First-principles data

- V₃Cu₂ (space group No. 139): N12 mean atomic volume 12.5 Å³/atom
- CaLa₂Te₃ (space group No. 164): r2SCAN+rVV10 electronic DOS in a window of about ±0.2 eV centered on the Fermi energy 0.487 states/eV per atom
- Mg₂Zn₂SSe₃ (space group No. 156), +2% uniaxial strain parallel to [112̄0]: HSE06 calculated energy band gap 2.61 eV
- Ti₆Al₃C₂N (space group No. 8), biaxially strained by +1.2% in the (010) plane: r2SCAN (remark: without LO-TO splitting) ω_max(Γ) 685 cm^-1
- MgTl₂SiSe₄ (space group No. 121): PBEsol Debye temperature derived from elastic moduli 163.4 K
- CuAl (space group No. 62): HSE06 calculated energy band gap 0.00 eV; vs lab value: CuAl (body-centered orthorhombic): band gap 0 eV (metallic, no gap)
- V₆AlZn (space group No. 38), in the V₆AlSn lattice: HSE06 electronic DOS in a window of about ±0.2 eV centered on the Fermi energy 0.657 states/eV per atom
- CdTe₅ (space group No. 10): r2SCAN bulk elastic modulus 29 GPa
- β-trisilicon tetranitride, (0001) in-plane biaxial strain of +1.5%, no out-of-plane cell relaxation: r2SCAN+rVV10 calculated E_g (direct) 5.156 eV; vs lab value: unstrained Si3N4 (Fd-3m): band gap 5.05 eV
- InGaAl₂N₄ (space group No. 160), biaxially strained by -2.4% in the (0001) plane: SCAN+rVV10 mean atomic volume 11.4 Å³/atom
- stannous oxide (space group No. 31), strained +0.75% in shear between [100] and [010]: HISS calculated energy band gap 2.40 eV; vs lab value: unstrained SnO (P4/nmm): band gap 0.7 eV (indirect, optical absorption)
- magnesium metasilicate (space group No. 155): r2SCAN lowest Γ-point phonon frequency excluding acoustic modes (imaginary reported as negative) 231.4 cm^-1, orientation-averaged phonon thermal conductivity at 300 K 18.53 W/m-K, κ_L (⊥ c, 300 K) 16.68 W/m-K, c-axis lattice thermal conductivity at 300 K 22.23 W/m-K, κ_l,avg (300 K, no isotope scattering) 18.76 W/m-K; vs lab value: MgSiO3 (enstatite, Pbca): thermal conductivity 4.47 W/(m K) (293 K), thermal conductivity 4.34 W/(m K) (293 K)
- PbSi₇ (space group No. 156): r2SCAN (remark: without LO-TO splitting) ω_max(Γ) 486 cm^-1
- bismuth oxytelluride (space group No. 139), +1% uniaxial strain parallel to [001]: r2SCAN+D3(BJ) E_strain 0.553 meV/atom, uniaxial normal stress (compression negative) 0.886 GPa
- Fr4K2IBr5 (space group Cm): PBEsol v_t (polycrystal) 1.111 km s⁻¹, Debye temperature derived from elastic moduli 103.4 K
- Y₂C₃N₆ (space group No. 12): PBEsol bulk elastic modulus 109 GPa
- ordered Hg₀.₂₅Mg₀.₇₅S (space group No. 115): rSCAN formation energy per atom -1.29 eV per atom
- InGaAlN₃ (space group No. 156), biaxially strained by -1% in the (112̄0) plane: HSE06 calculated E_g (direct) 1.996 eV
- GeN₃Cl (space group No. 11): MACE-MPA-0 (machine-learned potential) (remark: doubtful: it relaxed to a cell whose proportions differ from the given one's by over 8%; without LO-TO splitting) ω_max(Γ) 2187 cm^-1
- NaLiTeO₄ (space group No. 82), +2.4% uniaxial strain parallel to [110]: PBEsol lowest Γ-point phonon frequency excluding acoustic modes (imaginary reported as negative) 135.4 cm^-1
- ordered PbS₀.₂₅Te₀.₇₅ (space group No. 12), -0.75% uniaxial strain parallel to [010]: HSE06 calculated energy band gap 1.06 eV
- Ga₃B₄P₇ (space group No. 160): r2SCAN average electron effective mass 0.34 m0
- Li2O (space group P42/mnm), started as P42/mnm: PBEsol lowest Γ-point phonon frequency excluding acoustic modes (imaginary reported as negative) 148.7 cm^-1
- ZnAgIn (space group No. 129): WC electronic DOS in a window of about ±0.2 eV centered on the Fermi energy 0.262 states/eV per atom